First-principles data

In experiments on ZrNi2 (Fd-3m), the volume is 13.78 Å³/atom (diffraction). With DFT (r2SCAN), we obtain for ZrNi2 (Fd-3m) a V/N of 13.8 A^3/atom.
Calculations on La3Mn2O7 (I4/mmm) with hybrid DFT (HSE06) (remark: doubtful: differences from other cells or methods may come from unequal k-meshes, smearings or other settings) yield a largest single-site spin moment (m_max) of 3.875 μ_B.
Calculations on V4Ta5 (I4/mmm) with PET-OMat-S (machine-learned potential) (remark: without LO-TO splitting) yield a top zone-centre optical mode of 224 cm⁻¹.
With MS0, we obtain for CrMnPt4Al2 (P4mm, tetragonal) (remark: doubtful: it includes the strain energy of another functional's geometry) a heat of formation of -0.85 eV/atom.
Calculations on Hg2MgTe3 (I4/mmm, tetragonal) with DFT-PBEsol yield a V/N of 26.8 A^3/atom.
Calculations on C8H28F6N2O4V2 (P-1) (at 0.5 GPa) with r2SCAN+D3(BJ) yield a largest single-site spin moment (m_max) of 0.792 μ_B.
With DFT-PBEsol, we obtain for Pd3Al5 (Pmmm, orthorhombic) a D(E) averaged from about 0.2 eV below to about 0.2 eV above EF of 0.283 states/eV per atom, a G_Hill of 46.44 GPa, a Hill-averaged Young's modulus of 125.9 GPa, a Poisson's ratio (Voigt–Reuss–Hill average) of 0.355, a longitudinal sound velocity vl (polycrystalline) of 5.636 km/s and a transverse acoustic velocity vT in polycrystalline form of 2.672 km/s.
In the lab, SnTe (Fm-3m) shows a formation enthalpy of -60.6 kJ/mol (give or take 0.043, at 298 K, by mass spectrometry of the vapour). Calculations on SnTe (stannous telluride) (P63/mmc, hexagonal) with DFT (LDA) yield a heat of formation of -0.17 eV/atom.
Calculations on TaMnIr2 (Pmmm) (+1.5% biaxial strain in the (001) plane) with PBEsol+DMFT (remark: not the ground state) yield a calculated energy gap of 0.00 eV.
In the lab, MgGeO3 (R-3) shows a volume of 9.67 Å³/atom (diffraction). Calculations on ilmenite-type MgGeO3 (R-3) with DFT (r2SCAN) yield a V/N of 9.7 A^3/atom.
With DFT (r2SCAN), we obtain for BaSr5ZrO8 (Immm, orthorhombic) a heat of formation of -3.16 eV/atom.
Calculations on Mg2GeO4 (magnesium orthogermanate) (I-42d, tetragonal) with DFT (LDA) (remark: doubtful) yield a hole effective mass (harmonic mean over directions) of 3.089 m₀.
Calculations on Au2Ag6Bi (Immm, orthorhombic) with PET-OMAD-S (machine-learned potential) yield a V/N of 18.1 A^3/atom.
Calculations on ZnSiO3 (zinc metasilicate) (Pmma, orthorhombic) with DD-r2SCANH yield a calculated minimum direct energy gap of 6.254 eV.
With DFT (r2SCAN), we obtain for Nb2Mn3Mo (R-3m, rhombohedral) (remark: doubtful) a magnetization M of 0.85 μB per atom.
With DFT (r2SCAN), we obtain for TiNiGe (P-62m) (at 20 GPa) a V/N of 12.5 A^3/atom.
Calculations on KNaTa2O6 (Amm2, orthorhombic) (under biaxial strain of +3% in the (100) plane) with DFT-PBEsol (remark: without LO-TO splitting) yield a top zone-centre optical mode of 887 cm⁻¹.
With DFT-PBEsol, we obtain for AgAuIn4 (Pmma) (remark: doubtful: the cells may differ in a second way, such as a distortion that only some of them made, so their differences needn't come from the stated change) an energy relative to the P-6m2 ordering of -4.790 meV/atom.
With DFT (LDA), we obtain for TiNbO4 (C2/m, monoclinic) a D(E) averaged from about 0.4 eV below to about 0.4 eV above EF of 0.563 states/eV per atom.
With MACE-MPA-0 (machine-learned potential), we obtain for CaLa2SiO6 (R-3) a bulk elastic modulus of 140 GPa.
With SCAN+rVV10, we obtain for Mg2GeSiP4 (I-4) (remark: doubtful) a conduction-band effective mass of 0.38 m₀.
With TM, we obtain for MgCd2Zn3Te6 (Cm, monoclinic) a calculated minimum direct energy gap of 1.196 eV.
Calculations on HfZrVSe6 (R3, rhombohedral) with HSE06+D3(BJ) yield a largest single-site spin moment (m_max) of 1.727 μ_B.
With PBEsol+SOC, we obtain for Mn2GeBr6 (P-31m, trigonal) a largest single-site spin moment (m_max) of 4.397 μ_B and a highest atom-resolved orbital moment mL in absolute value of 0.012 μ_B.